First-principles data

crystal; symmetry; system; theory; remark; result; measured
tetragonal ScGaN2O8; P-4, tetragonal; -; revPBE; -; lowest optical phonon at the zone centre (negative if imaginary) 47.20 cm⁻¹; -
trigonal Sn2GeSe6; P-31m, trigonal; +2.4% (0001) biaxial strain, out-of-plane dimension fixed; MACE-MPA-0+D3(BJ) (machine-learned potential); -; lowest optical phonon at the zone centre (negative if imaginary) 45.21 cm⁻¹; -
CuAu-I-type Ga2SbAs; -; +1.6% (110) biaxial strain, out-of-plane dimension fixed; MACE-MPA-0 (machine-learned potential); -; lowest optical phonon at the zone centre (negative if imaginary) 66.83 cm⁻¹; -
β-Si3N4; -; input structure in space group P63/m; PBEsol; -; "lowest optical phonon at the zone centre (negative if imaginary) 174.2 cm⁻¹; mean electronic relative permittivity 4.307"; electronic permittivity = 4
SnS2; -; sheet, +3% biaxial strain in its plane; r²SCAN; -; lowest optical phonon at the zone centre (negative if imaginary) 194.1 cm⁻¹; -
beta-WSi2; -; -3.6% isotropic strain within the (0001) plane; PET-OMat-S (machine-learned potential); -; lowest optical phonon at the zone centre (negative if imaginary) 147.7 cm⁻¹; -
tetragonal Zn2SSe; P-4m2, tetragonal; -; PBE; -; "lowest optical phonon at the zone centre (negative if imaginary) 79.26 cm⁻¹; mean electronic relative permittivity 6.612; long-wavelength refractive index (mean over directions) 2.571"; -
CsCl-type CoFe; -; uniaxial [110] strain of -2%; CHGNet 0.3.0 (machine-learned potential); -; lowest optical phonon at the zone centre (negative if imaginary) 151.4 cm⁻¹; -
tetragonal Ti2CN; P4/mmm, tetragonal; at p = 6 GPa; PBEsol; -; lowest optical phonon at the zone centre (negative if imaginary) 304.2 cm⁻¹; -
HgO; P3221; -0.75% biaxial strain in the (0001) plane; PBE+D3(BJ); -; lowest optical phonon at the zone centre (negative if imaginary) 37.57 cm⁻¹; -
orthorhombic Pb2SnS2Se; Imm2, orthorhombic; -; MACE-MPA-0 (machine-learned potential); -; lowest optical phonon at the zone centre (negative if imaginary) -99.08 cm⁻¹; -
IrNiGeSi; P4mm; -; SevenNet-0 (machine-learned potential); -; lowest optical phonon at the zone centre (negative if imaginary) 57.54 cm⁻¹; -
GeSi3; C2/m; at 4 GPa; LDA; -; lowest optical phonon at the zone centre (negative if imaginary) 87.49 cm⁻¹; -
NbWCrN3; P3m1; -; MACE-MPA-0 (machine-learned potential); not the ground state; lowest optical phonon at the zone centre (negative if imaginary) 104.1 cm⁻¹; -
NiPS3; -; sheet, +1.5% biaxial strain in its plane; PET-OMAD-S (machine-learned potential); -; lowest optical phonon at the zone centre (negative if imaginary) 65.66 cm⁻¹; -
rhombohedral Y2ScGaN4; R3m, rhombohedral; -; MACE-MPA-0 (machine-learned potential); -; lowest optical phonon at the zone centre (negative if imaginary) 69.03 cm⁻¹; -
lonsdaleite (C); P63/mmc, hexagonal; -; GFN1-xTB (tight binding); -; lowest optical phonon at the zone centre (negative if imaginary) 522.2 cm⁻¹; -
trigonal CdZnO2; P3m1, trigonal; +2.4% isotropic strain within the (0001) plane; PBE+D3(BJ); -; lowest optical phonon at the zone centre (negative if imaginary) 66.00 cm⁻¹; -
orthorhombic ZrMoPd6; Pmm2, orthorhombic; -; EAM (force field); -; lowest optical phonon at the zone centre (negative if imaginary) 58.65 cm⁻¹; -
orthorhombic Zn2MnGe2; Imm2, orthorhombic; -; PET-OMat-S (machine-learned potential); -; lowest optical phonon at the zone centre (negative if imaginary) 24.74 cm⁻¹; -
InAl3N4; P3m1; -3.6% uniaxial strain along [0001]; PBEsol; -; lowest optical phonon at the zone centre (negative if imaginary) 94.52 cm⁻¹; -
tetragonal Ba2ZrSnO6; P4/mmm, tetragonal; -; MACE-MPA-0 (machine-learned potential); -; lowest optical phonon at the zone centre (negative if imaginary) 72.84 cm⁻¹; -
tetragonal InGaN2; P-4m2, tetragonal; -0.5% isotropic strain within the (001) plane; PET-OMAD-S (machine-learned potential); -; lowest optical phonon at the zone centre (negative if imaginary) 138.0 cm⁻¹; -
rhombohedral Li2TaPO6; R3, rhombohedral; -; PET-OMat-S (machine-learned potential); -; lowest optical phonon at the zone centre (negative if imaginary) 171.3 cm⁻¹; -